Calculated properties

compound	space group	system	theory	theoretical min. direct gap [eV]	measured
ordered Hf0.75Zr0.25O2	P-42m, no. 111	[001] axis strained by -3%, remaining dimensions unchanged	HSE06@PBE	6.241	-
ordered Cd0.5Zn0.5S	P-4m2, no. 115	-4.5% [100] uniaxial strain	HSE06@PBE	2.189	-
ordered LiTa0.5Nb0.5O3	R-3, no. 148	biaxially strained by +3% in the (0001) plane	PBE0@PBE	5.385	-
GeTiO4	P312, no. 149	-	DFT-PBEsol	4.079	-
Ba2AlTaO6	P4/mmm, no. 123	-	DFT-HSE06	2.587	-
ordered In0.8Al0.2P	R3m, no. 160	-	rev-vdW-DF2	0.670	In0.8Al0.2P (P63mc): band gap 1.8 eV (nanostructure, 300 K, broad cathodoluminescence peak assigned to the shell)
Ga3AlO6	R3	-	revTPSS	3.212	Al0.5Ga1.5O3 (alloy, monoclinic beta, C2/m): band gap 5.15 eV (film, XPS energy loss onset)
ordered Zn0.5Cd0.5Se0.5Te0.5	Pmm2, no. 25	+1% [010] uniaxial strain	GLLB-SC	1.333	-